Simulation summary

crystal & symmetry & method & average volume per atom [Å³/atom] & experimental value \\
\hline
Si3C2Ge & #4 & DFT-LDA & 12.8 & - \\
Mo2WO9 & #65 & LDA+U & 14.7 & - \\
Ti3AlN & Pm-3m & DFT (PBE) & 14.1 & - \\
L10 NiFe & P4/mmm & EAM (force field) & 11.3 & volume 11.49 Å³/atom (diffraction) \\
Al6AsP2Sb3 & #8 & PET-MAD-S 1.6+D3(BJ) (machine-learned potential) & 24.9 & - \\
Zr2SnSiO8 & P-1 & r2SCAN meta-GGA & 11.3 & - \\
Al2PSb & #160 & PET-MAD-S 1.6 (machine-learned potential) & 24.8 & - \\
rhombohedral LaGaO3 & R-3c & DFT (PBE) & 12.2 & volume 11.91 Å³/atom (diffraction) \\
FePtNi2 & #47 & DFT (PBE) & 12.5 & - \\
TaNb3N4 & #44 & PET-MAD-S 1.6 (machine-learned potential) & 10.7 & - \\
Na3SbSe3S & R3m & r2SCAN meta-GGA & 25.8 & - \\
Y3Ag3Pb2Si & P-62m & DFT (PBE) & 23.4 & - \\
KAlTe2 & #140 & PBE+D3(BJ) & 31.1 & - \\
ScGa & #221 & PET-MAD-S 1.6 (machine-learned potential) & 18.7 & ScGa (Cmcm): volume 19.98 Å³/atom (diffraction) \\
La3YN4 & Pm-3m & PET-OMat-S (machine-learned potential) & 17.8 & - \\
tetragonal thallium indium ditelluride & #140 & r2SCAN meta-GGA & 34.1 & volume 32.38 Å³/atom (diffraction) \\
InSn & #12 & DFT (PBEsol) & 26.1 & - \\
Sc3In2N5 & #12 & DFT (PBEsol) & 11.7 & - \\
Li8SO3 & #221 & PET-OMat-S+D3(BJ) (machine-learned potential) & 9.3 & - \\
ZnSiN2 & R3m & PET-OMat-S+D3(BJ) (machine-learned potential) & 10.5 & - \\
L21 NbRu2Al & - & DFT (PBE) & 14.8 & volume 14.43 Å³/atom (diffraction) \\
SiSn & #216 & DFT (PBE) & 27.9 & - \\
HfTi3Si2Ge2 & #69 & DFT (PBEsol) & 15.6 & - \\
HfZr4N5 & #71 & PET-MAD-S 1.6 (machine-learned potential) & 12.1 & - \\